crystal, symmetry, system, theory, remark, result, experimental value
delafossite cuprous aluminate, R3̄m, "(0001) biaxial strain, ε = -0.5%", PET-OMAD-S (machine-learned potential), -, volume 9.8 Å³ per atom, unstrained CuAlO2 (R-3m): volume = 10.04 Å³/atom (diffraction)
GaAl₂P₂Sb, Cm, -, HSE06@PBE, -, calculated band gap 1.40 eV, -
chalcopyrite copper gallium telluride, I4̄2d, -, LAK, -, hole mass (harmonic mean over directions) 0.189 m_e, "CuGaTe2 (I-42d): hole mass = 0.65 m_e (powder, doped, 300 K, density-of-states mass from measured Seebeck and Hall data)"
rock-salt strontia, -, "(111) biaxial strain, ε = +1%", PBEsol+D3, -, volume 16.8 Å³ per atom, unstrained SrO (Fm-3m): volume = 17.18 Å³/atom (diffraction)
wurtzite zinc telluride, -, "(0001) biaxial strain, ε = -2.4%", PBEsol, -, volume 27.0 Å³ per atom, unstrained ZnTe (P63mc): volume = 27.59 Å³/atom (diffraction)
Hf2CN, P4/mmm, -, r2SCAN, -, calculated band gap 0.00 eV, -
CdTe (cadmium telluride), -, -, PBEsol, -, lattice constant a 6.492 Å; density 5.826 g/cm³; mean distance to the nearest neighbour 2.811 Å; shortest distance from Te to its first shell of neighbours 2.811 Å; longest distance from Te to its first shell of neighbours 2.811 Å, "a = 6.477 Å, density = 5.85 g/cm³ (polycrystal, hot-pressed)"
ordered Ta₀.₅Nb₀.₅Mo, Fm3̄m, -, r2SCAN, -, "elastic constant C44 58.32 GPa; Drude plasma energy (mean over directions) 8.103 eV; resistivity times mean free path, ρλ (mean over directions) 6.761 10⁻¹⁶ Ω m²; Poisson's ratio (Hill average) 0.348; longitudinal speed of sound in a polycrystal 5.408 km/s; transverse speed of sound in a polycrystal 2.610 km/s", -
Ti₂GaC MAX phase, P6₃/mmc, -, PBE, -, calculated band gap 0.00 eV, -
WMoCV, P3m1, -, LDA, -, density of states within about 0.2 eV of the Fermi level 0.957 states/eV per atom; mean Fermi velocity 2.761 10⁵ m/s, -
Pd (palladium), -, -, r2SCAN, -, electron-phonon coupling constant λ 0.392; electrons' mean free path at 300 K 7.819 nm, -
PbGe, F-43m, -, PBE, without LO-TO splitting, highest zone-center phonon frequency 170 cm⁻¹, -